Simulation summary

Within the study of adsorption in HSE06 (starting from r²SCAN's structures), the (0001) surface plane of scandium hafnium tin boride (ScHf8Sn3B12) (space group No. 164) is found to have an adsorption energy of CO by HSE06 of -0.73 eV. a (001)-oriented wurtzite-derived Mg2SbN3 surface was studied in r²SCAN+rVV10 (remark: may be polar), where its surface energy equals 1.8 J/m². Within HSE06 hybrid DFT, yttrium telluride (Y2Te3) (space group No. 166) is found to have a calculated band gap of 1.6 eV. Within r2SCAN meta-GGA, chromium boride (CrB2) (space group No. 141) is found to have a shear modulus of 197 GPa and a Young's modulus of 472 GPa. When CrB2 (P6/mmm) is measured, the shear modulus is 175 GPa (single crystal, 300 K, rectangular parallelepiped resonance) and the Young's modulus is 540 GPa. Within r2SCAN meta-GGA, the (110) surface plane of Ta-Re compound Ta3Re2 (space group No. 139) is found to have a surface energy of 3.3 J/m². Within HSE06 hybrid DFT, gadolinium chromium oxide (GdCrO4) (space group No. 141) is found to have a calculated band gap of 1.8 eV. zinc beryllium selenide (ZnBeSe2) (space group No. 122) was studied in r²SCAN+rVV10, where its density equals 4.93 g/cm³, its energy above competing phases equals 9 meV/atom and its cohesive energy equals 3.62 eV/atom. Within DD-r²SCANH with spin-orbit coupling, zinc uranium oxide (ZnUO4) (space group No. 74) is found to have a calculated band gap of 3.7 eV. Within r²SCAN+rVV10, KCuSe (space group Pnma) is found to have a density of 4.01 g/cm³ and a cohesive energy of 3.36 eV/atom. Within r²SCAN+rVV10, HfScMgRb3O6 (space group No. 188) is found to have a density of 5.77 g/cm³, an energy above competing phases of 49 meV/atom and a cohesive energy of 5.52 eV/atom. Within HSE06 hybrid DFT, CdCu2GeSeS3 (space group No. 8) is found to have an energy of formation of -0.5 eV per atom. Within r²SCAN+D4, V6MoSe14 (space group R3) is found to have a barrier to sliding of 1.30 meV/Å².